DFT results

According to MACE-MPA-0 (machine-learned potential), ordered Ti2Ge0.5Si0.5 (space group P-6m2, hexagonal) has a bulk modulus of 160 GPa.
According to MACE-MPA-0 (machine-learned potential), Heusler TaRu2Al (space group Fm-3m, cubic) has a shear modulus (Hill average) of 145.2 GPa, a Young's modulus (Hill average) of 374.2 GPa, an elastic constant C11 of 483.6 GPa, an elastic constant C12 of 200.7 GPa, an elastic constant C44 of 147.7 GPa and a Poisson's ratio (Hill average) of 0.289.
At the PET-MAD-S 1.6 (machine-learned potential) level, ordered Ga0.5Al0.5Sb (space group P3m1, trigonal) shows an elastic constant C44 of 24.38 GPa, a Poisson's ratio (Hill average) of 0.256, a Vickers hardness (empirical estimate) of 4.442 GPa, a longitudinal speed of sound in a polycrystal of 4.308 km/s, a transverse speed of sound in a polycrystal of 2.467 km/s and an elastic Debye temperature of 264.9 K. As measured, Ga0.5Al0.5Sb (alloy, F-43m) has a Knoop hardness of 335 kgf/mm² (polycrystal).
According to optB88-vdW, AuInH4 (space group Cmmm, orthorhombic) (at 4.5 GPa) (remark: doubtful: the k-mesh, or the interpolation on it, may be too coarse) has a density of states within about 0.2 eV of the Fermi level of 0.121 states/eV per atom.
According to PBE, LaFeSi (space group P4/nmm, tetragonal) (+1% uniaxial strain along [110]) has a density of states within about 0.2 eV of the Fermi level of 0.937 states/eV per atom, an energy relative to the unstrained cell of 0.973 meV/atom and a uniaxial stress, positive in tension of 1.663 GPa.
At the LDA level, ordered Hf0.5Ti0.5NbN2 (space group P2/m, monoclinic) (+1.5% biaxial strain in the (001) plane, other dimensions held) shows a density of states within about 0.2 eV of the Fermi level of 0.410 states/eV per atom.
At the rVV10 level, an isolated sheet of GeSc2SeTe3 shows a mean in-plane Young's modulus of the sheet of 81.21 N/m.
According to PBE, L12 NbCo3 (at 7.5 GPa) has a density of states within about 0.2 eV of the Fermi level of 1.003 states/eV per atom and a mean Fermi velocity of 2.583 10⁵ m/s.
According to rev-vdW-DF2, ordered GeS0.125Se0.5Te0.375 (space group Pm, monoclinic) has a mean electron mass of 0.24 electron masses.
At the GLLB-SC level, PbTiO3 (space group Pm-3m, cubic) (on the lattice of PbHfO3) shows a calculated smallest direct gap of 3.208 eV.
According to rev-vdW-DF2, MoVSn2Se8 (space group Pm, monoclinic) has a density of states within about 0.4 eV of the Fermi level of 0.406 states/eV per atom.
According to PBE, Cs2AuMnCl6 (space group P-3m1, trigonal) (at 8 GPa) has a lattice constant a of 6.731 Å, a lattice constant c of 5.874 Å, a density of 5.262 g/cm³, a mean distance to the nearest neighbour of 2.631 Å, a shortest distance from Au to its first shell of neighbours of 2.606 Å and a longest distance from Au to its first shell of neighbours of 2.606 Å.
According to r²SCAN, Pb4SnS5 (space group Immm, orthorhombic) (+6.75% shear strain between [100] and [001]) has a calculated smallest direct gap of 0.262 eV.
According to PBE, TlScF4 (space group P4/mmm) (+3% uniaxial strain along [001]) has a calculated smallest direct gap of 4.438 eV.
According to PBE, Al6N5P (space group Cm, monoclinic) (-3% biaxial strain in the (001) plane) has a volume of 11.6 Å³ per atom.
According to rev-vdW-DF2, Ga2BN2Sb (space group P3m1, trigonal) has a volume of 14.1 Å³ per atom.
At the LDA+SOC level, MnZn3 (space group Pm-3m) (remark: not the ground state) shows a density of states within about 0.2 eV of the Fermi level of 0.541 states/eV per atom, a mean Fermi velocity of 4.071 10⁵ m/s and a largest spin moment on one atom of 2.297 μB. As measured, MnZn3 (α) has an ordered moment of 2.5 μB (for Mn, neutron diffraction).
At the r²SCAN level, Ti2Pt2GeSi (space group Pmn21) (+1% uniaxial strain along [010]) shows a lattice constant a of 3.820 Å, a lattice constant b of 6.463 Å, a lattice constant c of 7.415 Å, a density of 10.64 g/cm³, a mean distance to the nearest neighbour of 2.495 Å and a shortest distance from Ti to its first shell of neighbours of 2.649 Å.
At the MACE-MPA-0 (machine-learned potential) level, Zr5CuPb3 (space group P6_3/mcm, hexagonal) (at 2 GPa) shows a volume of 21.9 Å³ per atom.
According to PBEsol, half-Heusler YPtBi has a shear modulus (Hill average) of 45.56 GPa, a Young's modulus (Hill average) of 118.5 GPa, an elastic constant C11 of 159.4 GPa, an elastic constant C12 of 68.68 GPa, an elastic constant C44 of 45.67 GPa and a Poisson's ratio (Hill average) of 0.300.
According to PBE, Co3Cd3Al7 (space group P6_3/mmc, hexagonal) has a lattice constant a of 7.907 Å and a lattice constant c of 7.613 Å.
At the r2SCAN+rVV10 level, graphite (C) (space group P6_3/mmc, hexagonal) (-1% biaxial strain in the (0001) plane) shows a volume of 8.5 Å³ per atom. In experiments on unstrained C (P63/mmc), the volume is 8.82 Å³/atom (diffraction).
According to LDA, an isolated sheet of ordered Zn0.5Hg0.5Br2 has a mean electron mass of 0.41 electron masses.
At the PBE level, Mg2Cd (space group Fm-3m) shows a density of states within about 0.2 eV of the Fermi level of 0.499 states/eV per atom and a mean Fermi velocity of 9.337 10⁵ m/s.